Relaxed structures from a DFT study of Co on Al's site in Y3Al5O12 (Ia-3d)

They can include metastable forms and reference structures, such as a clean host or a free molecule. Learned potentials proposed many of the starting structures, and made any amorphous part.

A periodic cell (Al19CoO48Y12, charge +1, net moment 1 μB), relaxed in HSE06:
80
Lattice="6.0052 6.0052 -6.0052 6.0052 6.0052 6.0052 6.0052 -6.0052 -6.0052" pbc="T T T"
O 11.66 0.583 -10.259
Al 10.502 -0.021 -9.022
O 13.218 2.39 -8.645
O 9.388 1.208 -8.424
Al 12.009 2.999 -7.503
O 8.39 3.361 -7.227
O 7.798 -0.356 -6.614
O 6.599 -4.237 -6.354
O 11.406 1.79 -6.362
O 12.616 4.214 -6.371
Al 9.006 -1.495 -6.009
Al 6.007 0 -6.007
Y 9.009 1.5 -6.011
Al 8.998 4.495 -6.029
Y 14.985 4.485 -6.009
O 6.596 1.801 -5.643
O 10.221 -0.363 -5.402
O 7.763 5.655 -5.429
O 13.817 6.368 -5.42
O 8.4 -2.634 -4.798
O 14.404 2.629 -4.795
O 9.596 3.381 -4.8
Y 6.012 -2.967 -4.49
Al 6.026 3.012 -4.5
Y 12.009 3.004 -4.506
O 6.371 -0.604 -4.216
O 12.375 0.586 -4.2
O 11.656 5.4 -4.217
O 8.638 1.211 -3.613
O 15.372 4.785 -3.622
O 9.374 7.212 -3.618
O 4.8 2.415 -3.382
O 7.225 3.622 -3.366
O 13.223 8.398 -3.377
Al 3.004 -3.002 -3.004
Y 4.506 0.003 -3.005
Al 7.503 0.002 -3
Y 10.493 -0.005 -3.038
Al 3.004 3.003 -3.004
Al 9.009 3.003 -3.004
Y 7.526 6.011 -2.97
Al 10.515 6.004 -3.009
Y 13.512 6.002 -3.004
O 4.795 -2.392 -2.632
O 10.793 2.384 -2.643
O 13.219 3.591 -2.627
O 8.644 -1.206 -2.391
O 2.646 1.221 -2.387
O 9.38 4.795 -2.395
O 6.362 0.606 -1.792
O 5.644 5.42 -1.808
O 11.647 6.61 -1.793
Y 6.009 3.001 -1.503
Al 11.993 2.993 -1.509
Y 12.006 8.972 -1.519
O 8.423 2.624 -1.209
O 3.614 3.376 -1.213
O 9.618 8.64 -1.21
O 4.201 -0.363 -0.589
O 10.256 0.35 -0.58
O 7.797 6.369 -0.607
O 11.422 4.205 -0.366
Co 0.001 0 -0.002
Al 6.007 0 -0.002
Y 3.034 1.52 0.001
Al 9.02 1.511 0.02
Y 9.009 4.506 0.002
Al 6.007 6.005 -0.002
Al 9.012 7.501 0
O 11.42 10.243 0.346
O 5.403 1.792 0.362
O 6.612 4.215 0.353
O 10.221 6.362 0.606
O 9.628 2.645 1.218
Al 6.009 3.007 1.495
O 8.63 4.798 2.415
O 4.8 3.615 2.636
Al 3.004 3.003 3.001
Al 7.517 6.027 3.013
O 6.359 5.422 4.25

A periodic cell (Al19CoO48Y12, net moment 4 μB), relaxed in HSE06 with forces of up to 0.21 eV/Å left:
80
Lattice="6.0052 6.0052 -6.0052 6.0052 6.0052 6.0052 6.0052 -6.0052 -6.0052" pbc="T T T"
O 11.642 0.655 -10.157
Al 10.504 -0.001 -8.985
O 13.23 2.406 -8.641
O 9.363 1.209 -8.395
Al 12.014 3.003 -7.512
O 8.41 3.368 -7.217
O 7.794 -0.376 -6.614
O 6.656 -4.146 -6.374
O 11.407 1.788 -6.384
O 12.615 4.212 -6.371
Al 9.008 -1.504 -6.005
Al 6.007 0.001 -6.007
Y 9.004 1.493 -6.008
Al 9.031 4.497 -6.012
Y 15.011 4.501 -6.013
O 6.622 1.779 -5.642
O 10.22 -0.366 -5.403
O 7.84 5.63 -5.37
O 13.795 6.369 -5.396
O 8.412 -2.634 -4.79
O 14.413 2.638 -4.796
O 9.62 3.359 -4.799
Y 6.016 -2.994 -4.502
Al 6.007 2.977 -4.499
Y 12.007 2.995 -4.513
O 6.374 -0.601 -4.213
O 12.378 0.614 -4.228
O 11.636 5.402 -4.219
O 8.645 1.213 -3.605
O 15.385 4.795 -3.602
O 9.372 7.22 -3.608
O 4.798 2.387 -3.357
O 7.216 3.601 -3.372
O 13.224 8.404 -3.371
Al 3.004 -3.003 -3.004
Y 4.51 0.002 -2.998
Al 7.514 -0.002 -3.001
Y 10.511 -0.009 -3.015
Al 3.004 3.003 -3.004
Al 9.009 3.003 -3.004
Y 7.507 6.018 -2.997
Al 10.504 6.007 -3.007
Y 13.51 6.002 -3.012
O 13.22 3.618 -2.652
O 4.793 -2.399 -2.637
O 10.802 2.406 -2.636
O 8.647 -1.214 -2.4
O 2.634 1.211 -2.406
O 9.372 4.794 -2.402
O 6.382 0.604 -1.789
O 5.642 5.391 -1.781
O 11.645 6.607 -1.797
Y 6.009 3.008 -1.496
Al 12.011 3.029 -1.509
Y 12.002 9.001 -1.507
O 8.398 2.648 -1.209
O 3.605 3.367 -1.213
O 9.607 8.64 -1.219
O 4.223 -0.363 -0.613
O 10.178 0.375 -0.639
O 7.8 6.37 -0.607
O 11.397 4.228 -0.367
Co 0.001 0.001 -0.002
Al 6.006 0 -0.002
Y 3.006 1.504 0.005
Al 8.988 1.509 0.003
Y 9.018 4.513 0.004
Al 6.007 6.005 -0.002
Al 9.01 7.51 -0.004
O 5.403 1.793 0.363
O 6.612 4.217 0.374
O 11.362 10.152 0.366
O 10.225 6.383 0.604
O 9.608 2.636 1.209
Al 6.005 3.003 1.503
O 8.655 4.796 2.387
O 4.789 3.6 2.633
Al 3.004 3.003 3.001
Al 7.514 6.006 2.977
O 6.376 5.35 4.148

A periodic cell (Al19CoO48Y12, charge +2, net moment 2 μB), relaxed in DD-RSH-CAM with forces of up to 0.20 eV/Å left:
80
Lattice="6.0052 6.0052 -6.0052 6.0052 6.0052 6.0052 6.0052 -6.0052 -6.0052" pbc="T T T"
O 11.522 0.575 -10.175
Al 10.421 -0.098 -8.863
O 13.22 2.393 -8.651
O 9.369 1.193 -8.397
Al 11.992 2.979 -7.519
O 8.414 3.368 -7.229
O 7.802 -0.369 -6.611
O 11.417 1.778 -6.381
O 12.564 4.211 -6.383
O 6.629 -4.08 -6.346
Y 14.799 4.501 -6.082
Al 9.013 -1.495 -6.018
Y 9.02 1.5 -6.01
Al 8.976 4.494 -5.996
O 6.632 1.776 -5.667
O 5.565 4.176 -5.517
O 10.226 -0.365 -5.427
O 7.696 5.616 -5.397
O 13.774 6.383 -5.419
O 8.436 -2.609 -4.783
O 14.403 2.649 -4.819
O 9.581 3.366 -4.789
Y 6.106 -2.775 -4.5
Y 11.979 2.985 -4.505
Al 6.112 2.832 -4.403
O 6.377 -0.554 -4.216
O 12.369 0.598 -4.244
O 11.635 5.414 -4.226
O 8.645 1.205 -3.586
O 15.375 4.761 -3.616
O 9.366 7.214 -3.584
O 4.803 2.38 -3.362
O 13.241 8.416 -3.391
O 7.246 3.567 -3.322
Y 10.492 -0.045 -3.078
Al 3.034 -3.007 -3.015
Y 4.49 0.009 -2.985
Al 7.502 0.018 -2.982
Al 9.031 2.99 -2.976
Al 14.99 2.99 -3.02
Al 10.519 6.009 -3.014
Y 13.493 5.992 -3.031
Y 7.569 6.016 -2.894
O 4.812 -2.394 -2.652
O 13.21 3.617 -2.672
O 10.807 2.405 -2.627
O 8.613 -1.225 -2.416
O 2.614 1.208 -2.428
O 9.383 4.808 -2.402
O 6.354 0.588 -1.778
O 5.669 5.386 -1.789
O 11.66 6.624 -1.82
Y 12.053 8.955 -1.565
Y 6.013 2.99 -1.469
Al 12.004 3.072 -1.526
O 8.439 2.64 -1.18
O 3.586 3.367 -1.222
O 9.654 8.689 -1.174
O 4.158 -0.349 -0.565
O 10.188 0.305 -0.597
O 7.829 6.373 -0.6
O 11.417 4.271 -0.382
Co 12.01 0.127 -0.168
Al 5.957 0.015 0.009
Y 3.011 1.534 0.002
Al 9.008 1.494 0.017
Y 9.036 4.499 0.021
Al 6.023 6.005 0.006
Al 12.012 6.031 -0.032
Al 9.039 7.518 0.007
O 5.389 1.798 0.368
O 6.609 4.215 0.364
O 10.238 6.384 0.594
O 9.687 2.581 1.224
Al 6.013 3.003 1.488
O 8.666 4.784 2.377
O 4.802 3.578 2.63
Al 7.518 5.998 2.934
Al 3.029 3.001 2.998
O 6.367 5.368 4.112

A periodic cell (Al19CoO48Y12, charge +2, net moment 6 μB), relaxed in DD-RSH-CAM with forces of up to 0.12 eV/Å left:
80
Lattice="6.0052 6.0052 -6.0052 6.0052 6.0052 6.0052 6.0052 -6.0052 -6.0052" pbc="T T T"
O 11.444 0.773 -10.204
Al 9.026 2.997 -9.004
Al 10.414 -0.037 -8.908
O 13.238 2.386 -8.635
O 9.327 1.201 -8.372
Al 11.994 2.977 -7.521
O 8.404 3.378 -7.216
O 7.792 -0.379 -6.6
O 6.665 -4.088 -6.369
O 11.414 1.776 -6.386
O 12.554 4.213 -6.384
Y 14.778 4.491 -6.086
Al 9.009 -1.498 -6.02
Y 9.003 1.493 -6.015
Al 8.989 4.494 -5.988
O 6.622 1.768 -5.66
O 5.675 4.218 -5.508
O 10.226 -0.366 -5.443
O 7.715 5.621 -5.359
O 13.761 6.38 -5.416
O 8.443 -2.624 -4.789
O 14.397 2.647 -4.822
O 9.584 3.356 -4.787
Y 6.094 -2.844 -4.499
Y 11.976 2.981 -4.508
Al 6.114 2.835 -4.403
O 6.372 -0.574 -4.206
O 12.371 0.594 -4.248
O 11.632 5.412 -4.224
O 8.649 1.189 -3.586
O 15.381 4.784 -3.633
O 9.372 7.21 -3.58
O 4.803 2.389 -3.367
O 13.23 8.428 -3.393
O 7.259 3.542 -3.31
Y 10.503 -0.059 -3.08
Y 4.49 -0.004 -2.993
Al 7.5 0.003 -2.984
Al 9.032 2.97 -2.975
Al 14.997 3.001 -3.03
Al 10.526 6.009 -3.009
Y 13.489 5.99 -3.019
Al 9.03 9 -3.006
Y 7.601 5.984 -2.888
O 13.215 3.623 -2.679
O 4.803 -2.406 -2.647
O 10.81 2.397 -2.622
O 8.618 -1.231 -2.41
O 2.626 1.209 -2.442
O 9.392 4.8 -2.398
O 5.673 5.432 -1.853
O 6.351 0.592 -1.783
O 11.659 6.615 -1.809
Y 12.056 8.962 -1.56
Y 6.005 2.99 -1.474
Al 12.016 3.065 -1.526
O 8.45 2.629 -1.177
O 3.593 3.376 -1.232
O 9.667 8.688 -1.167
O 4.159 -0.344 -0.566
O 10.183 0.281 -0.566
O 7.832 6.367 -0.602
O 11.408 4.251 -0.377
Co 12.009 0.129 -0.135
Al 5.951 0.02 0.011
Y 3.015 1.537 -0.018
Al 8.997 1.482 0.023
Y 9.035 4.495 0.022
Al 6.018 6.017 -0.002
Al 12.012 6.012 -0.019
Al 9.042 7.512 0.01
O 6.59 4.223 0.342
O 5.386 1.804 0.366
O 10.237 6.375 0.595
O 9.677 2.559 1.236
Al 6.006 3.014 1.484
O 8.663 4.779 2.371
O 4.797 3.583 2.631
Al 7.519 6 2.937
O 6.371 5.376 4.121

A periodic cell (Al19CoO48Y12, charge +1, net moment 1 μB), relaxed in DD-RSH-CAM with forces of up to 0.15 eV/Å left:
80
Lattice="6.0052 6.0052 -6.0052 6.0052 6.0052 6.0052 6.0052 -6.0052 -6.0052" pbc="T T T"
O 11.658 0.574 -10.243
Al 10.498 -0.019 -9.013
O 13.216 2.407 -8.647
O 9.38 1.208 -8.435
Al 12.009 2.999 -7.502
O 8.407 3.355 -7.223
O 7.801 -0.351 -6.597
O 6.581 -4.233 -6.358
O 11.422 1.795 -6.356
O 12.603 4.212 -6.368
Al 9.006 -1.495 -6.01
Al 6.006 0 -6.007
Y 9.012 1.499 -6.009
Al 9.006 4.491 -6.028
Y 14.975 4.489 -6.011
O 6.582 1.804 -5.644
O 10.219 -0.362 -5.414
O 7.777 5.655 -5.441
O 13.816 6.368 -5.431
O 8.414 -2.638 -4.801
O 14.42 2.636 -4.8
O 9.585 3.373 -4.801
Y 6.011 -2.961 -4.493
Al 6.025 3.006 -4.493
Y 12.011 3.007 -4.502
O 6.367 -0.592 -4.212
O 12.374 0.575 -4.201
O 11.661 5.416 -4.212
O 8.643 1.207 -3.6
O 15.37 4.789 -3.606
O 9.372 7.21 -3.602
O 4.801 2.427 -3.374
O 7.223 3.606 -3.361
O 13.218 8.412 -3.372
Al 3.004 -3.003 -3.005
Y 4.499 0.003 -3.01
Al 7.503 0.003 -3.001
Y 10.497 -0.006 -3.046
Al 3.004 3.003 -3.004
Al 9.009 3.003 -3.004
Y 7.522 6.011 -2.962
Al 10.515 6.003 -3.008
Y 13.516 6.003 -2.999
O 4.8 -2.407 -2.637
O 10.796 2.399 -2.648
O 13.218 3.579 -2.633
O 8.646 -1.205 -2.407
O 2.648 1.218 -2.402
O 9.376 4.799 -2.409
O 6.357 0.589 -1.797
O 5.644 5.431 -1.807
O 11.65 6.598 -1.796
Y 6.008 3 -1.504
Al 11.993 3 -1.515
Y 12.007 8.966 -1.517
O 8.434 2.632 -1.208
O 3.599 3.37 -1.208
O 9.604 8.644 -1.207
O 4.202 -0.363 -0.578
O 10.242 0.351 -0.567
O 7.799 6.369 -0.594
O 11.436 4.202 -0.365
Co 0.002 0 -0.002
Al 6.007 0 -0.002
Y 3.044 1.516 0.002
Al 9.013 1.514 0.019
Y 9.005 4.507 0
Al 6.007 6.005 -0.001
Al 9.013 7.501 0.001
O 6.596 4.211 0.348
O 11.438 10.239 0.348
O 5.415 1.794 0.359
O 10.218 6.357 0.589
O 9.611 2.65 1.214
Al 6.01 3.007 1.493
O 8.638 4.798 2.425
O 4.803 3.599 2.638
Al 3.004 3.003 3.001
Al 7.522 6.025 3.004
O 6.361 5.432 4.234

A periodic cell (Al19CoO48Y12), relaxed in DD-RSH-CAM with forces of up to 0.12 eV/Å left:
80
Lattice="6.0052 6.0052 -6.0052 6.0052 6.0052 6.0052 6.0052 -6.0052 -6.0052" pbc="T T T"
O 11.647 0.599 -10.217
Al 10.507 -0.002 -9.009
O 13.22 2.415 -8.648
O 9.371 1.209 -8.422
Al 12.013 3.003 -7.508
O 8.42 3.363 -7.216
O 7.802 -0.36 -6.594
O 6.603 -4.211 -6.37
O 11.425 1.794 -6.368
O 12.599 4.213 -6.369
Al 9.009 -1.503 -6.007
Al 6.007 0 -6.007
Y 9.014 1.5 -6.004
Al 9.01 4.502 -6.01
Y 15.019 4.502 -6.005
O 6.596 1.798 -5.647
O 10.218 -0.363 -5.421
O 7.802 5.643 -5.41
O 13.81 6.367 -5.418
O 8.42 -2.641 -4.798
O 14.425 2.639 -4.797
O 9.596 3.366 -4.799
Y 6.005 -3.008 -4.504
Al 6.009 3.002 -4.503
Y 12.014 3.004 -4.511
O 6.369 -0.587 -4.214
O 12.373 0.589 -4.21
O 11.653 5.419 -4.212
O 8.646 1.21 -3.593
O 15.375 4.796 -3.593
O 9.37 7.213 -3.593
O 4.799 2.414 -3.366
O 7.216 3.592 -3.365
O 13.221 8.419 -3.365
Al 3.005 -3.002 -3.004
Y 4.508 -0.002 -3.007
Al 7.508 0 -3.004
Y 10.511 0.003 -3.001
Al 3.004 3.003 -3.004
Al 9.009 3.003 -3.004
Y 7.505 6.007 -3.01
Al 10.511 6.006 -3.004
Y 13.514 6.007 -3.002
O 4.798 -2.413 -2.641
O 10.803 2.415 -2.645
O 13.218 3.59 -2.644
O 8.648 -1.207 -2.415
O 2.645 1.209 -2.416
O 9.37 4.798 -2.415
O 6.367 0.588 -1.796
O 5.645 5.416 -1.8
O 11.651 6.592 -1.795
Y 6.004 3.001 -1.502
Al 12.009 3.002 -1.506
Y 12.013 9.015 -1.503
O 8.421 2.641 -1.21
O 3.593 3.365 -1.211
O 9.599 8.646 -1.21
O 4.209 -0.359 -0.591
O 10.215 0.364 -0.6
O 7.802 6.364 -0.588
O 11.423 4.207 -0.362
Al 6.007 0.001 -0.002
Y 2.998 1.504 -0.003
Al 9.009 1.506 0.001
Y 9.008 4.502 -0.002
Al 6.006 6.005 -0.003
Al 9.009 7.507 -0.002
O 5.42 1.794 0.361
O 6.594 4.211 0.358
O 11.413 10.214 0.362
O 10.216 6.364 0.585
O 9.599 2.642 1.209
Al 6.007 3.003 1.501
O 8.648 4.798 2.414
O 4.799 3.592 2.64
Al 3.004 3.003 3.001
Al 7.511 6.008 3
O 6.37 5.408 4.208
Co 6.005 6.004 6.004

A periodic cell (Al19CoO48Y12, net moment 4 μB), relaxed in DD-RSH-CAM with forces of up to 0.12 eV/Å left:
80
Lattice="6.0052 6.0052 -6.0052 6.0052 6.0052 6.0052 6.0052 -6.0052 -6.0052" pbc="T T T"
O 11.638 0.63 -10.161
Al 10.498 0.002 -8.981
O 13.225 2.421 -8.644
O 9.357 1.21 -8.403
Al 12.012 3.002 -7.508
O 8.424 3.365 -7.215
O 7.797 -0.369 -6.597
O 6.632 -4.149 -6.377
O 11.424 1.791 -6.376
O 12.603 4.21 -6.369
Al 9.008 -1.5 -6.007
Al 6.007 0.001 -6.007
Y 9.006 1.497 -6.007
Al 9.035 4.49 -6.008
Y 15.004 4.499 -6.01
O 6.607 1.782 -5.643
O 10.217 -0.362 -5.416
O 7.841 5.628 -5.393
O 13.797 6.369 -5.41
O 8.428 -2.636 -4.794
O 14.429 2.641 -4.799
O 9.612 3.353 -4.798
Y 6.013 -2.988 -4.503
Al 6.005 2.973 -4.493
Y 12.01 2.999 -4.509
O 6.371 -0.589 -4.211
O 12.377 0.6 -4.225
O 11.642 5.418 -4.217
O 8.65 1.207 -3.589
O 15.38 4.798 -3.588
O 9.37 7.216 -3.591
O 4.797 2.396 -3.352
O 7.213 3.587 -3.369
O 13.219 8.421 -3.367
Al 3.004 -3.003 -3.004
Y 4.508 0 -3.001
Al 7.51 -0.001 -3.002
Y 10.511 -0.007 -3.02
Al 3.004 3.003 -3.004
Al 9.009 3.003 -3.004
Y 7.506 6.013 -2.99
Al 10.509 6.006 -3.007
Y 13.511 6.004 -3.009
O 13.221 3.61 -2.658
O 4.798 -2.416 -2.642
O 10.805 2.42 -2.64
O 8.648 -1.21 -2.417
O 2.639 1.208 -2.421
O 9.368 4.798 -2.419
O 6.376 0.587 -1.792
O 5.642 5.406 -1.784
O 11.648 6.595 -1.798
Y 6.008 3.006 -1.499
Al 12.014 3.034 -1.516
Y 12.006 8.994 -1.506
O 8.406 2.653 -1.21
O 3.589 3.365 -1.209
O 9.591 8.641 -1.215
O 4.221 -0.363 -0.598
O 10.178 0.376 -0.616
O 7.802 6.368 -0.594
O 11.412 4.225 -0.367
Co 0.002 0.001 -0.002
Al 6.007 0 -0.002
Y 3.014 1.506 0.002
Al 8.983 1.515 0
Y 9.014 4.508 0.001
Al 6.007 6.006 -0.001
Al 9.01 7.506 -0.002
O 5.415 1.795 0.36
O 6.595 4.214 0.367
O 11.386 10.156 0.368
O 10.222 6.376 0.587
O 9.594 2.64 1.206
Al 6.006 3.003 1.499
O 8.661 4.795 2.396
O 4.793 3.584 2.635
Al 3.004 3.003 3.001
Al 7.52 6.004 2.973
O 6.379 5.375 4.153
